Crystal & Space group & System & experiment & Theory & Remark & Result \\
\hline
CdHgTe2 & P-4m2 & - & - & r2SCAN & - & Voigt–Reuss–Hill shear modulus 13.98 GPa; polycrystalline Young's modulus (Hill) 37.61 GPa; C11 63.38 GPa; C12 22.95 GPa; C13 34.89 GPa \\
Ti3Mo3Co7 & R3m & - & - & PBE & - & density of electronic states g(E) within roughly 0.4 eV on either side of the Fermi level 1.197 states/eV per atom \\
CoHfTa2O8 & P2 & - & - & PBE+U & - & largest local spin magnetic moment μ_spin 2.740 μB \\
Cu2ZnPbS4 & Pmn21 & - & - & r2SCAN+D3(BJ) & doubtful: it includes the strain energy of another functional's geometry & energy relative to the I-4 phase 8.99 meV/atom \\
NbMo3 & Pm-3m & - & - & MACE-MPA-0 (machine-learned potential) & - & average volume per atom 17.1 Å3/atom \\
bcc iron & Im-3m & - & saturation moment per atom 2.2 μB (bcc) & LAK & - & net spin moment 2.75 μB/atom \\
WMoO4 & Cm & - & - & RPBE & doubtful & average electron effective mass 0.66 mₑ \\
SrTiO3 & Amm2 & -0.8% uniaxial strain along [100] & unstrained SrTiO3 (cubic, Pm-3m): refractive index 2.41 (mean index) & LDA & - & direction-averaged n(0) 2.482 \\
ZnCdGaSc3O8 & R3m & - & - & r2SCAN+D3(BJ) & - & bulk modulus K 167 GPa \\
Sc2InAlO6 & R3 & +2% biaxial strain in the (0001) plane, other dimensions held & - & LDA & - & average electron effective mass 0.44 mₑ \\
Rb2TaNbO6 & Pmm2 & at 20 GPa & - & CHGNet 0.3.0 (machine-learned potential) & - & average volume per atom 12.4 Å3/atom \\
Al4Te2SeS & P3m1 & - & - & GW (G₀W₀@PBE) & - & calculated band gap 1.64 eV \\
LaRh3B & Pm-3m & +2.25% uniaxial strain along [001] & - & WC & - & lowest zone-center optical phonon frequency (negative if imaginary) 59.63 cm-1 \\
YNbCoAu & Amm2 & -0.75% uniaxial strain along [001] & - & r2SCAN & - & maximum distance from Y to its first-shell neighbors 2.831 Å; mean lateral strain ε_lat 0.262 % \\
FeCo2NiB4 & Pm & at 8 GPa & - & PBE & doubtful & density of electronic states g(E) within roughly 0.2 eV on either side of the Fermi level 0.278 states/eV per atom \\
Zr2TiGeO8 & Cm & at 5 GPa & - & r2SCAN & - & average electron effective mass 1.79 mₑ \\